When trigonal InBNP (space group P3m1) (under 4 GPa pressure) is calculated with DFT (PBEsol), the cell parameter a is 3.305 Å, the unit cell dimension c is 5.638 Å, the density ρ is 5.313 g/cm^3, the mean nearest-neighbour (NN) spacing is 1.803 Å, the shortest N–X distance (X in the first shell) is 1.528 Å and the longest N bond length in the first coordination shell is 1.528 Å.
We ran DFT (PBE) on InGe (space group F-43m) and found that its volume per atom is 31 Å³/atom.
We ran DFT (PBE) on wurtzite aluminum phosphide (space group P63mc) (under uniaxial strain of +1% in the [1-100] direction) and found that its volume per atom is 21 Å³/atom.
We ran revPBE on monoclinic Nb5C2N3 (space group C2/m) and found that its volume per atom is 11 Å³/atom.
We ran DFT (LDA) on monoclinic CdZn3S3Se (space group Cm) ((001) plane strained biaxially by -0.8%) and found that its calculated minimum direct band gap is 1.218 eV.
We ran PET-MAD-S 1.6 (machine-learned potential) on cubic Cs2CdPbH6 (space group Fm-3m) and found that its lowest optical phonon frequency at Γ (imaginary shown as negative) is 67.82 cm-1.
We ran DFT (PBE) on hcp Nb (space group P63/mmc) and found that its volume per atom is 19 Å³/atom. In the lab, Nb (Im-3m) shows a volume of 18.56 Å³/atom (diffraction).
When orthorhombic Cd4S2SeTe (space group Pmmm) is calculated with SevenNet-0 (machine-learned potential), the volume per atom is 24 Å³/atom.
We ran PBEsol+D3 on scheelite-type NaO4I and found that its enthalpy of formation is -0.6 eV atom⁻¹. As measured, it has a formation enthalpy of -429.3 kJ/mol (298.15 K).
We ran PBE+D3(BJ) on Sr2MgSn2O7 (space group P-421m) (remark: doubtful: it includes the strain energy of another functional's geometry) and found that its enthalpy of formation is -2.2 eV atom⁻¹.
We ran PET-OMat-S (machine-learned potential) on hexagonal HfCo6Ge6 (space group P6/mmm) (under uniaxial strain of -1% in the [11-20] direction) and found that its volume per atom is 13 Å³/atom.
We ran SCAN on B6NP3Sb2 (space group P3m1) (remark: doubtful: it includes the strain energy of another functional's geometry) and found that its enthalpy of formation is 0.1 eV atom⁻¹.
We ran DFT (PBE) on hexagonal Tm2Mn12GaGe11 (space group P6mm) (remark: 4f levels left out) and found that its calculated band gap on the k-point mesh, which may exceed the true gap (0 if below 0.1 eV) is 0.00 eV.
We ran DFT (r2SCAN) on rhombohedral La2RuAlO6 (space group R-3) ([0001] axis strained by -1.5%, remaining dimensions unchanged) and found that its magnetic moment is 0.1 μB per atom.
When cubic boron arsenide ((001) plane strained biaxially by +0.5%) is calculated with SevenNet-l3i5 (machine-learned potential), the volume per atom is 14 Å³/atom. In experiments on unstrained BAs (F-43m), the volume is 13.63 Å³/atom (diffraction).
We ran DFT (PBE) on orthorhombic Hf2CSi (space group Pmmn) (under 3 GPa pressure) and found that its volume per atom is 16 Å³/atom.
When tetragonal MnFePt2 (space group I-4m2) is calculated with RPBE, the density of states within about 0.2 eV of the Fermi energy is 0.630 states/eV per atom, the Fermi velocity averaged over the Fermi surface is 3.472 10⁵ m/s, the spin polarization near the Fermi level is 51.46 % and the maximum site-projected spin moment is 3.570 μB.
When Si3CGe2 (space group P3m1) is calculated with SevenNet-0 (machine-learned potential), the volume per atom is 17 Å³/atom.
When orthorhombic HfTa2ZrSi4 (space group Pmm2) ((001) plane strained biaxially by -2%) is calculated with DFT (r2SCAN), the calculated bandgap energy is 0.0 eV.
We ran GW (G0W0 from PBE) on NaCl-type lithium iodide and found that its calculated minimum direct band gap is 6.029 eV. In experiments on it, the band gap is 6.1 eV (rock salt, mostly low-temperature values).
We ran DFT (PBE) on orthorhombic MoW (space group Cmm2) (lattice parameters set to TaW values) and found that its density of states within about 0.2 eV of the Fermi energy is 0.567 states/eV per atom.
We ran SevenNet-0 (machine-learned potential) on RuCoPtRh (space group P4mm) and found that its incompressibility is 149 GPa.
When hexagonal Ga2TeSe (space group P-6m2) ([1-100] axis strained by -3%, remaining dimensions unchanged) is calculated with PBE+D3(BJ), the mean nearest-neighbour (NN) spacing is 2.494 Å, the shortest Te–X distance (X in the first shell) is 2.615 Å and the longest Te bond length in the first coordination shell is 2.626 Å.
We ran GW (G0W0 from PBEsol) on cubic LaAlO3 (space group Pm-3m) (-3% biaxial strain in the (110) plane) and found that its calculated minimum direct band gap is 4.631 eV. Experiment gives unstrained LaAlO3 (R-3c) a band gap of 5.6 eV (single crystal, optical measurement).